formula; symmetry; case; lab value; theory; remark; volume [Å³/atom]
Sc2OSeTe; #8; -; -; MACE-MPA-0 (machine-learned potential); doubtful: the cells may differ in a second way, such as a distortion that only some of them made, so their differences needn't come from the stated change; 20.4
NbIr; Pmma; -; NbIr (P4/mmm): volume = 15.65 Å³/atom (diffraction); PBEsol; -; 15.6
Ti4Si3Ge; #10; -1.2% biaxial strain in the (001) plane; -; PBEsol; -; 14.4
CdCu3SnSiO8; #160; -3% biaxial strain in the (0001) plane; -; PBEsol; -; 11.0
MgZnO2; #46; +1.5% uniaxial strain along [010]; -; rigid-ion Morse (force field); -; 11.9
CuInO2 (copper indium oxide); #99; -; CuInO2 (R-3m): volume = 13.60 Å³/atom (diffraction); MACE-MPA-0 (machine-learned potential); -; 13.4
TaNb2WRu2; P4mm; -; -; r2SCAN; -; 16.2
Hf2ZrTiS8; #111; -; -; PBE; -; 20.1
BaSrZrSnO6; F-43m; -; -; SevenNet-l3i5+D3(BJ) (machine-learned potential); -; 14.4
Ag2CuSn; #25; +1% biaxial strain in the (001) plane; -; LDA; -; 16.4
ferroelectric orthorhombic zirconium oxide; -; -; volume = 11.28 Å³/atom (diffraction); LAK; -; 11.7
cubic perovskite calcium zirconium oxide; -; at 4.5 GPa; CaZrO3 (Pm-3m) at ambient pressure: volume = 12.99 Å³/atom (diffraction); PET-OMat-S (machine-learned potential); -; 13.8
Sc2GeSiO7; #8; -; -; WC; -; 11.9
AgCo2Ni; #25; -; -; PET-OMat-S (machine-learned potential); -; 12.6
HgAl5; #10; -; -; PBE+D3; -; 17.4
berlinite-type boron phosphate; -; -; volume = 9.48 Å³/atom (diffraction); LDA; -; 9.4
HfSiO4 (hafnium orthosilicate); #65; -; HfSiO4 (I41/amd): volume = 10.73 Å³/atom (diffraction); PBE; -; 10.4
NiAl7; #187; +1.5% biaxial strain in the (0001) plane; -; PET-OMat-S (machine-learned potential); -; 15.7
Sr6SiGeO2; #51; -; -; SevenNet-0 (machine-learned potential); -; 26.3
Rb2Zn3GeAs4; #21; +1% biaxial strain in the (001) plane; -; PET-MAD-S 1.6 (machine-learned potential); -; 25.1
cesium-I; -; -1.6% uniaxial strain along [001]; unstrained Cs (Im-3m): volume = 111.66 Å³/atom (78 K, diffraction); PBEsol; -; 108.5
VSi5C6; #115; +1.5% uniaxial strain along [001]; -; PBEsol; -; 10.6
La2NF2Br; #187; -; -; PBEsol; -; 20.7
Zn2Ge2AsP3; C2; at 6 GPa; -; r2SCAN; -; 19.2